Computed values

Experiment gives Na2O2 (P-62m) a volume of 12.40 Å³/atom (diffraction). Calculations on Na2O2 in P-62m with PBEsol yield a volume of 12.3 Å³ per atom.